compound  symmetry  system  theory  remark  result  experiment
ordered Hf$_{0.5}$Ti$_{0.5}$VO$_4$  #44  -  HSE  -  maximum site-projected spin moment 0.788 μ_B  -
Mn1 Rb2 Se2  #72  (100)-plane biaxial strain: +1.2%  AM05  -  maximum site-projected spin moment 4.405 μ_B  -
Cr2 Mn1 S4  #12  [010] axis strained uniaxially by +1.2%  revTPSS  -  maximum site-projected spin moment 3.874 μ_B  unstrained Cr2 Mn1 S4 (Fd-3m): ordered moment 4.7 μB (powder, for Mn, 4.2 K, neutron diffraction)
VMo3Se5Te3  P3m1  -  rev-vdW-DF2  -  maximum site-projected spin moment 0.794 μ_B  -
Cl1 Mn2 Sb1  #187  -  HSE  -  maximum site-projected spin moment 4.388 μ_B  -
Ag1 Co3 Cr4 O12  #204  -  r²SCAN  -  maximum site-projected spin moment 2.650 μ_B  -
MnTiCl6  -  sheet  PBE+D2  -  maximum site-projected spin moment 4.199 μ_B  -
F18 Fe2 Ni5 Sr2  #2  -  PBE+U  -  maximum site-projected spin moment 3.780 μ_B  -
Mg1 Ni1 O4 Si1  #62  -  r²SCAN  -  maximum site-projected spin moment 1.700 μ_B  -
B2 Co5 Ni5  #216  -  GGA-PBE  -  maximum site-projected spin moment 1.330 μ_B  -
Te2 V1  -  freestanding sheet  r²SCAN  -  maximum site-projected spin moment 1.633 μ_B  -
Ba2 Mn3 O9 Sr1  #194  -  PBE+U  -  maximum site-projected spin moment 3.010 μ_B  -
F6 In2 K1 Mo1  #225  -  HSE06@PBE  -  maximum site-projected spin moment 2.452 μ_B  -
Ni2Ge  P63/mmc  on the lattice of Pt2Ge  GGA-PBEsol  -  maximum site-projected spin moment 0.000 μ_B  -
Gd3 O7 Re1  #63  -  PBE+U  -  maximum site-projected spin moment 6.850 μ_B  -
Co2 Eu1 P2  #139  -  GGA-PBEsol  -  maximum site-projected spin moment 6.392 μ_B  -
Cr1 F7 K2 Ni1  #74  -  r²SCAN  -  maximum site-projected spin moment 2.900 μ_B  -
B2 F1 Mn1 O4  #145  -  r²SCAN  -  maximum site-projected spin moment 3.790 μ_B  -
As1 Cu1 F4  #65  at 8 GPa  GGA-PBEsol  -  maximum site-projected spin moment 0.148 μ_B  -
Ag8 Co2 Cu3 O10  #8  -  PBE+U  -  maximum site-projected spin moment 1.910 μ_B  -
Br2 Co1 S2 V1  -  freestanding sheet, in-plane strain: +1.5%, biaxial  DFT-LDA  -  maximum site-projected spin moment 1.510 μ_B; E$_{strain}$ 2.813 meV per atom; mean normal membrane stress (tension positive) 1.246 N/m  -
TiVS4  -  sheet  GGA-PBEsol  doubtful  maximum site-projected spin moment 0.169 μ_B  -
ScFe2VO6  Cmc21  -  r²SCAN  -  maximum site-projected spin moment 3.640 μ_B  -
Ag1 Cu2 Ni1  #164  -  SCAN  doubtful  maximum site-projected spin moment 0.400 μ_B  -
As2 Ba1 Co1 Pd1  #119  -  PW91  not the ground state; doubtful  maximum site-projected spin moment 1.246 μ_B  -
ordered FeCo$_2$In$_{0.5}$Al$_{0.5}$  #166  +3.6% biaxial strain in (0001), no Poisson relaxation  GGA-PBE  -  maximum site-projected spin moment 2.826 μ_B; E$_{strain}$ 38.69 meV per atom; mean biaxial stress (tension positive) 12.44 GPa  -
Mg1 Mn1 O2  #156  -  HSE  -  maximum site-projected spin moment 4.524 μ_B  -
O4 Ti1 V1  #8  (010)-plane biaxial strain: +1.2%  GGA-PBE  -  maximum site-projected spin moment 0.725 μ_B; E$_{strain}$ 3.057 meV per atom; mean biaxial stress (tension positive) 3.447 GPa  -
Li3 Mn2 Ni5 O12  #5  -  PBE+U  -  maximum site-projected spin moment 3.190 μ_B  -
As4 Fe4 Zr5  #160  -  GGA-PBE  -  maximum site-projected spin moment 0.010 μ_B  -
BaSrV2O6  P-6m2  spins ferromagnetic  GGA-PBEsol  -  maximum site-projected spin moment 0.220 μ_B  -
Ni1 O3 P1  -  freestanding sheet, in the unit cell of TiPO$_3$  r²SCAN  -  maximum site-projected spin moment 1.663 μ_B  -